{"compound": "PtFe₄Mo", "space_group": "F4̄3m", "method": "r2SCAN", "log-log slope of magnetic moment versus volume": 1.12, "bulk modulus −V(∂P/∂V) [GPa]": 193}
{"compound": "Ru₂FeTi₃", "space_group": "P4/mmm", "method": "r2SCAN", "log-log slope of magnetic moment versus volume": 4.48, "bulk modulus −V(∂P/∂V) [GPa]": 201}
{"compound": "Sr2YMn2O7", "space_group": "P21/m", "method": "r2SCAN+U", "log-log slope of magnetic moment versus volume": 0.45, "bulk modulus −V(∂P/∂V) [GPa]": 155}
{"compound": "ZnPtNiMn", "space_group": "I4̄m2", "method": "r2SCAN", "log-log slope of magnetic moment versus volume": 0.49, "bulk modulus −V(∂P/∂V) [GPa]": 172}
{"compound": "TaMn2Al5", "space_group": "I4/mmm", "method": "r2SCAN", "log-log slope of magnetic moment versus volume": 1.80, "bulk modulus −V(∂P/∂V) [GPa]": 114}
{"compound": "Al₄Ba₉", "space_group": "I4/m", "method": "r2SCAN", "log-log slope of magnetic moment versus volume": 4.92, "bulk modulus −V(∂P/∂V) [GPa]": 16.2}
{"compound": "Ti2AgC", "space_group": "R-3m", "method": "r2SCAN", "log-log slope of magnetic moment versus volume": 4.13, "bulk modulus −V(∂P/∂V) [GPa]": 131}
{"compound": "GaFe₂CrN", "space_group": "C2/m", "method": "r2SCAN", "log-log slope of magnetic moment versus volume": 1.27, "bulk modulus −V(∂P/∂V) [GPa]": 138}
{"compound": "Eu₂PI", "space_group": "R3̄m", "method": "r2SCAN+rVV10", "log-log slope of magnetic moment versus volume": 0.00, "bulk modulus −V(∂P/∂V) [GPa]": 35.4}
{"compound": "CrSb2", "space_group": "Pnnm", "method": "r2SCAN", "log-log slope of magnetic moment versus volume": 0.93, "bulk modulus −V(∂P/∂V) [GPa]": 66.5, "experiment": "CrSb2 (I4/mcm): bulk modulus 77 GPa (synchrotron powder XRD in a diamond anvil cell)"}
{"compound": "Sr2Ca3Ga2", "space_group": "C2/m", "method": "r2SCAN", "log-log slope of magnetic moment versus volume": -0.55, "bulk modulus −V(∂P/∂V) [GPa]": 22.5}
{"compound": "HoCoC", "space_group": "P42/mmc", "method": "r2SCAN", "remark": "4f moments left out", "log-log slope of magnetic moment versus volume": 1.28, "bulk modulus −V(∂P/∂V) [GPa]": 139}
{"compound": "AlCrSi", "space_group": "Fdd2", "method": "r2SCAN", "log-log slope of magnetic moment versus volume": 1.03, "bulk modulus −V(∂P/∂V) [GPa]": 168}
{"compound": "Ba2Co2F11", "space_group": "P32", "method": "r2SCAN+U", "log-log slope of magnetic moment versus volume": -0.01, "bulk modulus −V(∂P/∂V) [GPa]": 13.5}
{"compound": "CoAg₂F₅", "space_group": "Pbam", "method": "r2SCAN+U+rVV10", "log-log slope of magnetic moment versus volume": 0.00, "bulk modulus −V(∂P/∂V) [GPa]": 79.3}
{"compound": "Mn₂NiSr₈N₈", "space_group": "C2/m", "method": "r2SCAN", "log-log slope of magnetic moment versus volume": 0.88, "bulk modulus −V(∂P/∂V) [GPa]": 63.2}
{"compound": "Pb₂Mn₃H₂P₄O₁₆", "space_group": "P2₁/c", "method": "r2SCAN+U", "log-log slope of magnetic moment versus volume": 0.04, "bulk modulus −V(∂P/∂V) [GPa]": 56.2}
{"compound": "Ce₂SiO₄Te", "space_group": "Pbcm", "method": "r2SCAN+U", "log-log slope of magnetic moment versus volume": 0.07, "bulk modulus −V(∂P/∂V) [GPa]": 109}
{"compound": "CoMn₄V₅", "space_group": "P4/mmm", "method": "r2SCAN", "log-log slope of magnetic moment versus volume": 2.16, "bulk modulus −V(∂P/∂V) [GPa]": 104}
{"compound": "Ru₂AgSrO₈", "space_group": "C2/m", "method": "r2SCAN", "log-log slope of magnetic moment versus volume": 0.22, "bulk modulus −V(∂P/∂V) [GPa]": 11.7}
{"compound": "AlNiFeMn", "space_group": "F4̄3m", "method": "r2SCAN", "log-log slope of magnetic moment versus volume": 0.72, "bulk modulus −V(∂P/∂V) [GPa]": 167}
{"compound": "L10 PdPt", "space_group": "P4/mmm", "method": "r2SCAN", "log-log slope of magnetic moment versus volume": 14.6, "bulk modulus −V(∂P/∂V) [GPa]": 218}
{"compound": "AlRuFeMn", "space_group": "F4̄3m", "method": "r2SCAN", "log-log slope of magnetic moment versus volume": 1.45, "bulk modulus −V(∂P/∂V) [GPa]": 152}
{"compound": "ErNiO3", "space_group": "P21/c", "method": "r2SCAN+U", "remark": "4f moments left out", "log-log slope of magnetic moment versus volume": 1.16, "bulk modulus −V(∂P/∂V) [GPa]": 200}
{"compound": "CoMn₅Ti₆", "space_group": "Immm", "method": "r2SCAN", "log-log slope of magnetic moment versus volume": 5.89, "bulk modulus −V(∂P/∂V) [GPa]": 95.8}
{"compound": "Sr2CoO4", "space_group": "I4/mmm", "method": "r2SCAN+U", "log-log slope of magnetic moment versus volume": 0.18, "bulk modulus −V(∂P/∂V) [GPa]": 118}
{"compound": "Fe₄Ta", "space_group": "I4/m", "method": "r2SCAN", "log-log slope of magnetic moment versus volume": 0.98, "bulk modulus −V(∂P/∂V) [GPa]": 180}
{"compound": "Pd₂MnAs", "space_group": "Fm3̄m", "method": "r2SCAN", "log-log slope of magnetic moment versus volume": 0.28, "bulk modulus −V(∂P/∂V) [GPa]": 140}
{"compound": "BiTi₆Sb", "space_group": "Amm2", "method": "r2SCAN", "log-log slope of magnetic moment versus volume": 4.24, "bulk modulus −V(∂P/∂V) [GPa]": 109}
{"compound": "W₂CuGdO₈", "space_group": "P1̄", "method": "r2SCAN", "log-log slope of magnetic moment versus volume": 0.01, "bulk modulus −V(∂P/∂V) [GPa]": 117}
{"compound": "MgNbNi4", "space_group": "F-43m", "method": "r2SCAN", "log-log slope of magnetic moment versus volume": 2.43, "bulk modulus −V(∂P/∂V) [GPa]": 187}
{"compound": "CuCoSr₂P₂", "space_group": "P6̄m2", "method": "r2SCAN", "log-log slope of magnetic moment versus volume": 0.57, "bulk modulus −V(∂P/∂V) [GPa]": 67.5}